- WMoO6 (R3m), at 4 GPa: HSE calculated VBM–CBM gap 3.34 eV
- CdPb3S2Se2 (Pmm2, no. 25), fixed MgPb3S2Se2 cell: r²SCAN (remark: doubtful: the gap is so narrow that the bands may be crossed or inverted) calculated VBM–CBM gap 0.13 eV
- In2Al2P3As (R3m, no. 160), ε_[0001] = -1%, uniaxial: r²SCAN calculated VBM–CBM gap 1.35 eV
- Ti4CdC2P (P-6m2, no. 187), fixed Ti4InC2P cell: HSE calculated VBM–CBM gap 0.00 eV
- CaPtSn (P4/nmm, no. 129): r2SCAN+rVV10 calculated VBM–CBM gap 0.00 eV
- Nb2CoRh5 (I4/mmm, no. 139): HSE calculated VBM–CBM gap 0.00 eV
- Mg2Cu2SnSb (P-4m2, no. 115): r²SCAN calculated VBM–CBM gap 0.00 eV
- Zn4SSe2Te (Amm2): DFT-LDA calculated VBM–CBM gap 0.53 eV
- Ta2WSnTe8 (P3m1, no. 156): HSE calculated VBM–CBM gap 0.00 eV
- WMo2Se2Te4 (P-6m2), -1.5% biaxial strain in the (0001) plane: DD-PBE0 calculated VBM–CBM gap 0.98 eV
- GaNbO4 (Cmcm, no. 63): GGA-PBEsol calculated VBM–CBM gap 3.52 eV
- MoN2 (P-6m2, no. 187), external pressure of 8 GPa: GLLB-SC calculated VBM–CBM gap 1.42 eV
- CdZnAl2In2O8 (Cm): Hartree-Fock (remark: doubtful: this method may have relaxed the cell to another structure than the given one) calculated VBM–CBM gap 11.77 eV
- Ru2Al3 (I4/mmm, no. 139), sheared by +2.25% between the [100] and [001] axes: LDA (VWN) calculated VBM–CBM gap 0.00 eV
- LN-type ZnTiO3: HSE calculated VBM–CBM gap 4.55 eV [experiment: ZnTiO3 (R-3): band gap = 3.1 eV]
- Bi2Sb2SeSTe4 (P2/m): SCAN0 calculated VBM–CBM gap 1.03 eV
- LaLuO3 (Pnma, no. 62), under biaxial strain of +2% in the (001) plane, other dimensions fixed: r2SCAN+SOC calculated VBM–CBM gap 4.52 eV [experiment: LaLuO3 (Pnma): optical gap = 5.6 eV (at an unstated temperature, on a single crystal)]
- 1T-HfS2 (P-3m1, no. 164): GW (G0W0@PBE) calculated VBM–CBM gap 2.16 eV [experiment: band gap = 1.7 eV]
- BaMg2Pt (R3m): WC calculated VBM–CBM gap 0.00 eV
- GaAlBP3 (C2221, no. 20): HSE calculated VBM–CBM gap 1.90 eV
- Rb2Ca2AsSb (P4mm, no. 99): DD-RSH-CAM calculated VBM–CBM gap 2.46 eV
- TiGe2 (I4/mmm): DFT-LDA calculated VBM–CBM gap 0.00 eV [experiment: TiGe2 (Fddd): band gap = 0 eV (metallic, no gap)]
- BaNi2Pb2O7 (I4/mmm): PBEsol+SOC (remark: not the ground state) calculated VBM–CBM gap 0.00 eV
- Na2Cu2SeTe (P-6m2, no. 187): HSEsol calculated VBM–CBM gap 0.64 eV